First-principles data

ordered AlAs₀.₅Sb₀.₅ (R3m) / GGA-PBEsol (remark: without LO-TO splitting) / ω_max(Γ): 356 cm-1
W₆Ta (Fmmm) / EAM (force field) (remark: without LO-TO splitting) / ω_max(Γ): 231 cm-1
NiMoSi (F4̄3m) / r²SCAN (remark: without LO-TO splitting) / ω_max(Γ): 292 cm-1
Zr₂LaBaO₆ (Fm3̄m) / DFT-LDA (remark: without LO-TO splitting) / ω_max(Γ): 812 cm-1
Mo₂TiNb (Fm3̄m) / PET-MAD-S 1.6 (machine-learned potential) (remark: without LO-TO splitting) / ω_max(Γ): 247 cm-1
Zn₂CdTe₃ (C222₁) / bond-order (force field) (remark: without LO-TO splitting) / ω_max(Γ): 239 cm-1
Co₂PBr (P6̄m2), -0.5% biaxial strain in the (0001) plane / GGA-PBEsol (remark: without LO-TO splitting) / ω_max(Γ): 430 cm-1
Sr2Co5Cd5 (P-6m2) / SevenNet-l3i5 (machine-learned potential) (remark: without LO-TO splitting) / ω_max(Γ): 315 cm-1
MgMoO4 (Cmcm) / GGA-PBEsol (remark: without LO-TO splitting) / ω_max(Γ): 951 cm-1
ordered Hg₀.₅Zn₀.₅Se (P3m1) / Stillinger-Weber (force field) (remark: without LO-TO splitting) / ω_max(Γ): 317 cm-1
ordered InGa₀.₅Al₀.₅O₃ (R3) / GGA-PBE (remark: without LO-TO splitting) / ω_max(Γ): 631 cm-1
SnSeO4 (Pnma) / MACE-MPA-0 (machine-learned potential) (remark: without LO-TO splitting) / ω_max(Γ): 843 cm-1
ordered Mg₀.₅Cd₀.₂₅Zn₀.₂₅O (P4/mmm), -2% biaxial strain in the (110) plane / MACE-MPA-0 (machine-learned potential) (remark: without LO-TO splitting) / ω_max(Γ): 587 cm-1
NbMo3N4 (P-3m1) / PET-OMAD-S (machine-learned potential) (remark: without LO-TO splitting) / ω_max(Γ): 612 cm-1
PbCsClI₂ (Pmmm) / PET-OMAD-S (machine-learned potential) (remark: without LO-TO splitting) / ω_max(Γ): 119 cm-1
alpha2-trititanium aluminide, -2.25% biaxial strain in the (0001) plane / EAM (force field) (remark: without LO-TO splitting) / ω_max(Γ): 421 cm-1
WTiSi₄ (Amm2) / MACE-MPA-0 (machine-learned potential) (remark: doubtful: it relaxed to a cell whose proportions differ from the given one's by over 8%; without LO-TO splitting) / ω_max(Γ): 414 cm-1
body-centered tetragonal zinc monoxide, at 4.5 GPa / GGA-PBEsol (remark: without LO-TO splitting) / ω_max(Γ): 593 cm-1; vs measured: ZnO (P63mc): highest zone-centre phonon 552 cm⁻¹ (the silent B1 mode, at 10 K, by inelastic neutron scattering, on a single crystal)
La₂Be₃P₄ (P6̄m2) / AM05 (remark: without LO-TO splitting) / ω_max(Γ): 717 cm-1
HfSi₂C₃ (P6₃mc) / GGA-PBE (remark: without LO-TO splitting) / ω_max(Γ): 854 cm-1
lanthanum hexaboride (Pm3̄m) / r²SCAN (remark: without LO-TO splitting) / ω_max(Γ): 1257 cm-1; vs measured: highest zone-centre phonon 1256 cm⁻¹ (single crystal, A1g mode, highest of the Raman-active modes, Raman scattering)
AlBiLuScO₆ (R3), on the lattice of ScGaBiAlO6 / SevenNet-l3i5 (machine-learned potential) (remark: without LO-TO splitting) / ω_max(Γ): 771 cm-1
hcp lutecium / GGA-PBE (remark: without LO-TO splitting) / ω_max(Γ): 122 cm-1
chalcopyrite CdSiAs2 (I-42d), +3% biaxial strain in the (001) plane / PBE+D3(BJ) (remark: without LO-TO splitting) / ω_max(Γ): 381 cm-1